{"compound": "HfPt2", "space_group": "Cmcm", "method": "PBEsol", "remark": "without LO-TO splitting", "highest zone-center phonon [cm⁻¹]": 162}
{"compound": "ScB₃As₄", "space_group": "P-4m2", "method": "GFN1-xTB (tight binding)", "remark": "doubtful: it relaxed to a cell whose proportions differ from the given one's by over 8%; without LO-TO splitting", "highest zone-center phonon [cm⁻¹]": 766}
{"compound": "ZrTe₂ (zirconium ditelluride)", "space_group": "R-3m", "method": "LDA", "remark": "without LO-TO splitting", "highest zone-center phonon [cm⁻¹]": 227}
{"compound": "ZrPt₂SSe₅", "space_group": "P3m1", "system": "+2.25% axial strain in the [0001] direction", "method": "rVV10", "remark": "without LO-TO splitting", "highest zone-center phonon [cm⁻¹]": 291}
{"compound": "Hf₅Au", "space_group": "P4/mmm", "method": "HSE06", "remark": "without LO-TO splitting", "highest zone-center phonon [cm⁻¹]": 149}
{"compound": "BaCo₂Si₂", "space_group": "I4/mmm", "method": "r2SCAN", "remark": "without LO-TO splitting", "highest zone-center phonon [cm⁻¹]": 404}
{"compound": "ordered GaTe₀.₅Se₀.₅", "space_group": "R3m", "method": "SevenNet-l3i5+D3(BJ) (machine-learned potential)", "remark": "without LO-TO splitting", "highest zone-center phonon [cm⁻¹]": 261}
{"compound": "Ba₃Hf₂O₇", "space_group": "I4/mmm", "system": "under biaxial strain of -0.75% in the (100) plane", "method": "r2SCAN", "remark": "without LO-TO splitting", "highest zone-center phonon [cm⁻¹]": 691}
{"compound": "AuSn₂", "space_group": "R-3m", "system": "shear strain of +1.5% between the [11-20] and [0001] directions", "method": "SOGGA", "remark": "without LO-TO splitting", "highest zone-center phonon [cm⁻¹]": 116}
{"compound": "SnPAsO₆", "space_group": "P312", "system": "using the SnVAsO₆ cell parameters", "method": "MACE-MPA-0 (machine-learned potential)", "remark": "without LO-TO splitting", "highest zone-center phonon [cm⁻¹]": 713}
{"compound": "Cu3AsTe4", "space_group": "I-42m", "system": "-1% uniaxial strain along [100]", "method": "PBEsol", "remark": "without LO-TO splitting", "highest zone-center phonon [cm⁻¹]": 197}
{"compound": "TaNb2Au6", "space_group": "R-3m", "method": "HSE06", "remark": "without LO-TO splitting", "highest zone-center phonon [cm⁻¹]": 183}
{"compound": "LuInOS", "space_group": "Cmme", "method": "SevenNet-0 (machine-learned potential)", "remark": "without LO-TO splitting", "highest zone-center phonon [cm⁻¹]": 544}
{"compound": "LuCo₂Ge₂", "space_group": "I4/mmm", "method": "HSEsol", "remark": "without LO-TO splitting", "highest zone-center phonon [cm⁻¹]": 338}
{"compound": "GaCl₂I", "space_group": "C2/m", "method": "PET-OMat-S+D3(BJ) (machine-learned potential)", "remark": "without LO-TO splitting", "highest zone-center phonon [cm⁻¹]": 396}
{"compound": "1T-palladium diselenide", "system": "+2% axial strain in the [0001] direction", "method": "HSE06", "remark": "without LO-TO splitting", "highest zone-center phonon [cm⁻¹]": 250, "measured": "unstrained PdSe2 (orthorhombic puckered pentagonal layered, Pbca): highest zone-centre phonon 271.5 cm⁻¹ (300 K, Raman)"}
{"compound": "Mg6HfO8", "space_group": "Fm-3m", "method": "HSE06", "remark": "without LO-TO splitting", "highest zone-center phonon [cm⁻¹]": 706}
{"compound": "MgCdPt2In2", "space_group": "P-4m2", "system": "+1% biaxial strain in the (001) plane", "method": "PET-OMAD-S (machine-learned potential)", "remark": "without LO-TO splitting", "highest zone-center phonon [cm⁻¹]": 239}
{"compound": "PtAlSn", "space_group": "F-43m", "method": "PET-OMat-S (machine-learned potential)", "remark": "without LO-TO splitting", "highest zone-center phonon [cm⁻¹]": 195}
{"compound": "La₃N₂", "space_group": "R-3m", "system": "using the Y₃N₂ cell parameters", "method": "HSE06+D3(BJ)", "remark": "without LO-TO splitting", "highest zone-center phonon [cm⁻¹]": 486}
{"compound": "orthorhombic LaScO3", "space_group": "Pnma", "system": "+1.2% uniaxial strain along [010]", "method": "r2SCAN+D3(BJ)-ATM", "remark": "without LO-TO splitting", "highest zone-center phonon [cm⁻¹]": 673}
{"compound": "TiSi2C3", "space_group": "P3m1", "system": "+1% biaxial strain in the (10-10) plane", "method": "PBEsol", "remark": "without LO-TO splitting", "highest zone-center phonon [cm⁻¹]": 797}
{"compound": "Zr₄CN", "space_group": "Cmmm", "system": "biaxially strained by +2% in the (010) plane, cell otherwise fixed", "method": "HSEsol", "remark": "without LO-TO splitting", "highest zone-center phonon [cm⁻¹]": 601}
{"compound": "Cu2HgSiSeTe3", "space_group": "Cm", "system": "-2.4% uniaxial strain along [100]", "method": "PET-OMAD-S (machine-learned potential)", "remark": "without LO-TO splitting", "highest zone-center phonon [cm⁻¹]": 368}